DFT (PBEsol) gives Sn3C2Ge (No. 156) (at 4 GPa) a volume per atom of 18.4 Å3/atom.
GFN1-xTB (tight binding) gives SnSi7 (No. 6) (ε_biax = -0.75% in the (100) plane) a volume per atom of 22.7 Å3/atom.
DFT (PBE) gives Sc6MgCdC2 (No. 225) (ε_biax = -1.5% in the (001) plane) a volume per atom of 19.0 Å3/atom.
When unstrained BiFeO3 (R3c) is measured, the volume is 12.47 Å³/atom (295 K, diffraction). PET-OMat-S (machine-learned potential) gives R-phase bismuth ferrite (ε_biax = -3% in the (10-10) plane) (remark: not the ground state) a volume per atom of 12.5 Å3/atom.
PET-OMat-S (machine-learned potential) gives MgY2Ge2 (No. 127) a volume per atom of 22.5 Å3/atom.
PET-OMat-S (machine-learned potential) predicts that NbW (No. 166) has a volume per atom of 17.1 Å3/atom.
DFT (PBE) gives WVO4 (No. 14) (ε_biax = -0.8% in the (010) plane) a volume per atom of 10.9 Å3/atom.
PET-OMat-S (machine-learned potential) predicts that scandium tantalate (No. 115) has a volume per atom of 10.8 Å3/atom.
DFT (PBEsol) gives Pt2Ni2GeSi3 (Pm) (-1.6% biaxial strain in the (001) plane) a volume per atom of 13.5 Å3/atom.
DFT (PBE) gives Zn2Sc2O5 (P63/mmc) (-1.5% biaxial strain in the (11-20) plane) a volume per atom of 12.4 Å3/atom.
DFT (PBEsol) predicts that Cs2PbGeBr6 (Fm-3m) has a volume per atom of 36.4 Å3/atom.
PET-OMAD-S (machine-learned potential) gives KCuH3 (No. 140) (ε_biax = +1.5% in the (001) plane) a volume per atom of 11.4 Å3/atom.
In experiments on Ca (Fm-3m), the volume is 43.34 Å³/atom (diffraction). PET-MAD-S 1.6 (machine-learned potential) gives bcc calcium a volume per atom of 42.8 Å3/atom.
optB88-vdW gives cubic SrHfO3 (Pm-3m) (+1.6% uniaxial strain along [110]) a volume per atom of 14.0 Å3/atom.
DFT (PBEsol) gives In6SbAs5 (No. 156) (-3% uniaxial deformation along [0001]) a volume per atom of 28.8 Å3/atom.
rVV10 gives CuSn2ZnO4 (P4mm) (at 8 GPa) a volume per atom of 13.3 Å3/atom.
DFT (PBEsol) predicts that Ce2RuAlO6 (P4/mmm) has a volume per atom of 11.1 Å3/atom.
PET-OMat-S (machine-learned potential) predicts that Si2GeO6 (No. 21) (-2% uniaxial deformation along [100]) has a volume per atom of 14.8 Å3/atom.
DFT (PBE) gives GeTiO4 (No. 109) a volume per atom of 10.3 Å3/atom.
Measurements on unstrained BaTiO3 (R3m) find a volume of 12.85 Å³/atom (diffraction). rigid-ion Morse (force field) gives rhombohedral barium titanate (No. 160) (ε_biax = +4.5% in the (0001) plane) (remark: doubtful) a volume per atom of 13.7 Å3/atom.
MACE-MPA-0 (machine-learned potential) predicts that Li4NbCu3O8 (No. 12) (ε_biax = +1.5% in the (001) plane) has a volume per atom of 10.2 Å3/atom.
rVV10 gives NbMo2WSe8 (No. 25) (ε_biax = -1.5% in the (010) plane) a volume per atom of 21.2 Å3/atom.
PET-OMAD-S (machine-learned potential) predicts that Ge3Si (No. 115) has a volume per atom of 22.0 Å3/atom.
When Au (Fm-3m) is measured, the volume is 16.96 Å³/atom (diffraction). optB88-vdW gives Au (Fm-3m) a volume per atom of 18.0 Å3/atom.
Experiment gives Pb (P63/mmc) a volume of 29.31 Å³/atom (diffraction). PET-OMat-S (machine-learned potential) gives hcp lead (No. 194) a volume per atom of 32.4 Å3/atom.
DFT (PBEsol) predicts that B2 RhAl (Pm-3m) has a volume per atom of 13.1 Å3/atom.
SevenNet-l3i5 (machine-learned potential) predicts that Te2O3Se3 (No. 35) (at 4 GPa) has a volume per atom of 20.7 Å3/atom.
PW91 gives V6BiN2 (P312) a volume per atom of 14.0 Å3/atom.
DFT (PBEsol) gives Sr3HfTi2O9 (No. 123) (ε_biax = -0.5% in the (100) plane) a volume per atom of 12.4 Å3/atom.
DFT (PBE) predicts that Ba2ZrTe4 (No. 139) (ε_biax = -2.4% in the (001) plane) has a volume per atom of 38.1 Å3/atom.
DFT (PBEsol) gives NaLiTaNbSe6 (No. 146) a volume per atom of 22.6 Å3/atom.
DFT (PBEsol) predicts that Ba2ZrSnSe6 (No. 123) has a volume per atom of 28.8 Å3/atom.